DFT results

Calculations on AlInSbBi (Pmm2) with DFT-LDA yield a modulus of rigidity (Hill average) of 21.23 GPa, a VRH Young's modulus of 55.21 GPa, a ν (Hill average) of 0.300, a longitudinal sound speed in the polycrystalline material of 3.518 km s⁻¹, a S-wave velocity of the polycrystalline material of 1.880 km s⁻¹ and an elastic Debye temperature θD of 195.6 K.
Calculations on BaHfS₃ (R-3c) with MACE-MPA-0 (machine-learned potential) yield a formation energy from the elements of -1.84 eV per atom.
Calculations on MgBe₂Zn₂Se₅ (R3m) with GGA-PBEsol yield a calculated lowest direct bandgap of 1.930 eV.
Calculations on KCdAs (P4/nmm) with r²SCAN yield a cell volume per atom of 27.6 A^3/atom.
Calculations on Hf₄CN₂ (I4/mmm) with rev-vdW-DF2 yield a calculated electronic band gap of 0.00 eV.
With r²SCAN, we obtain for ZnAl2O4 spinel (Fd-3m) (-1% biaxial strain in the (110) plane) (remark: without LO-TO splitting) an ω_max(Γ) of 794 1/cm. In experiments on unstrained ZnAl2O4 (Fd-3m), the highest zone-centre phonon is 758 cm⁻¹ (single crystal, Raman).
With HISS, we obtain for CrB-type ZrSi (-1.2% uniaxial strain along [010]) (remark: without LO-TO splitting) an ω_max(Γ) of 416 1/cm.
Calculations on HfZrO (P3m1) with MACE-MPA-0 (machine-learned potential) yield a cell volume per atom of 15.8 A^3/atom.
With PET-OMat-S+D3(BJ) (machine-learned potential), we obtain for 3R-WS2 (R3m) (+1.2% shear strain between [11-20] and [1-100]) a lowest optical-branch frequency at the BZ center (negative for an imaginary mode) of 292.0 1/cm.
Calculations on Cs2HfBr5I (I4mm) with HSE yield a calculated lowest direct bandgap of 3.847 eV.
Calculations on Ag₅Au (Pmmm) with GGA-PBEsol yield a cell volume per atom of 16.7 A^3/atom.
With PET-OMat-S (machine-learned potential), we obtain for TiV₅Sn₂ (P-4m2) a lowest optical-branch frequency at the BZ center (negative for an imaginary mode) of 76.83 1/cm.
Calculations on TaNb₃V₄Al₄ (Pmm2) (-0.5% biaxial strain in the (001) plane) with HSE yield a cell volume per atom of 15.3 A^3/atom.
With HISS, we obtain for LaCuS₂ (P3m1) (+2.25% shear strain between [0001] and [1-100]) a lowest optical-branch frequency at the BZ center (negative for an imaginary mode) of 28.14 1/cm.
With r²SCAN+rVV10, we obtain for Pb₂SBr₂ (R-3m) an effective mass of electrons of 0.31 mₑ.
With GGA-PBEsol, we obtain for BaCu₂Te₂ (P-3m1) a cell volume per atom of 26.1 A^3/atom.